Simulation summary

rhombohedral CoFe [R-3m]; GGA-PBE; magnetic moment per atom: 2.1 μB per atom; vs experimental value: CoFe (phase not stated): saturation moment per atom 2.4 μB (293 K)
Mn2SSe [R-3m], +4.5% biaxial strain in the (0001) plane, other dimensions held; GGA-PBE; magnetic moment per atom: 0.0 μB per atom
cubic perovskite MoBaO3 [Pm-3m], at 2 GPa; r2SCAN meta-GGA; volume per atom: 13 Å³/atom
orthorhombic Ti2ZrPb3O9 [Pmm2], -1.5% biaxial strain in the (010) plane; PET-OMat-S+D3(BJ) (machine-learned potential); volume per atom: 13 Å³/atom
monoclinic Sn5O6 [P21/c]; HSE06@PBE; calculated E_gap: 2.4 eV
orthorhombic InCuAu [Cmcm], -1% biaxial strain in the (001) plane; GGA-PBE; a-axis length: 3.228 angstrom; cell parameter along the b axis: 14.22 angstrom; cell length c: 4.567 angstrom; volumetric mass density: 11.89 g cm⁻³; mean NN distance: 2.743 angstrom; shortest bond length from Cu to its first coordination sphere: 2.731 angstrom
AuCu3-type YSn3 [Pm-3m]; GGA-PBEsol (remark: doubtful); average Fermi velocity: 7.391 10⁵ m/s
La2ScTiO6 [P4/mmm], at 6 GPa; GGA-PBE (remark: doubtful); maximum spin magnetic moment on a single atom: 0.136 μB
monoclinic Ga4Hg11P4Cl16 [C2/m], -2% uniaxial strain along [001]; DFT-LDA; conduction-band effective mass: 0.50 m_e
cubic SnAgCu2 [Fm-3m], +1.5% biaxial strain in the (001) plane; WC; calculated E_gap: 0.0 eV
monoclinic ordered Mg0.5Cd0.5CoO2 [Pm]; GGA-PBE (remark: doubtful); electronic density of states near the Fermi level (within about 0.2 eV): 0.205 states/eV per atom; spin polarisation of the electronic states near the Fermi level: -88.23 %
tetragonal ordered CsPbCl1.5Br1.5 [P-4m2]; HSE03; calculated E_gap: 2.2 eV; vs experimental value: CsPbCl1.5Br1.5 (alloy, Pnma): band gap 2.72 eV
cubic cesium platinum iodide [Fm-3m], +2.4% biaxial strain in the (111) plane, other dimensions held; DFT-LDA; energy difference ΔE with respect to the unstrained lattice: 6.630 meV per atom; average in-plane stress (tensile positive): 1.097 GPa
monoclinic GaYO3 [C2/m]; GGA-PBEsol; E − E(Pnma): 148.1 meV per atom
rhombohedral InBSb2 [R3m]; PET-OMAD-S (machine-learned potential); compression modulus: 56 GPa
ZrNb2RuSi4 [Pm]; MS2 (remark: doubtful: it includes the strain energy of another functional's geometry); formation energy: -0.5 eV per atom
SnSiO4 [P2], +0.75% uniaxial strain along [010]; HSE06@PBE; calculated E_gap: 4.5 eV
monoclinic WZrSi4 [C2/m]; GGA-PBE; volume per atom: 15 Å³/atom
orthorhombic CrW2S6O3 [Cmmm]; r2SCAN meta-GGA; calculated E_gap: 0.0 eV
InTe [Fm-3m]; DFT-LDA; electronic density of states near the Fermi level (within about 0.2 eV): 0.424 states/eV per atom
rhombohedral aluminum orthoborate [R-3c], on the lattice of GaBO3; PET-OMat-S (machine-learned potential); compression modulus: 130 GPa; vs experimental value: unstrained AlBO3 (R-3c): bulk modulus 207.2 GPa (synchrotron powder XRD in a diamond anvil cell at room temperature)
GaSbSe3, nanosheet, +2% biaxial strain in its plane; PET-OMAD-S (machine-learned potential); energy difference ΔE with respect to the unstrained lattice: 6.409 meV per atom; mean normal membrane stress (tension positive): 2.399 N/m
tetragonal SnMgO2 [P4mm], at 6 GPa; PBE+D3(BJ); a-axis length: 3.891 angstrom; cell length c: 11.71 angstrom; volumetric mass density: 4.916 g cm⁻³; mean NN distance: 2.080 angstrom; shortest bond length from Sn to its first coordination sphere: 2.226 angstrom; largest Sn–ligand distance in the first coordination shell: 2.254 angstrom
orthorhombic MnZrSi [Pmc21]; GGA-PBE; magnetic moment per atom: 0.0 μB per atom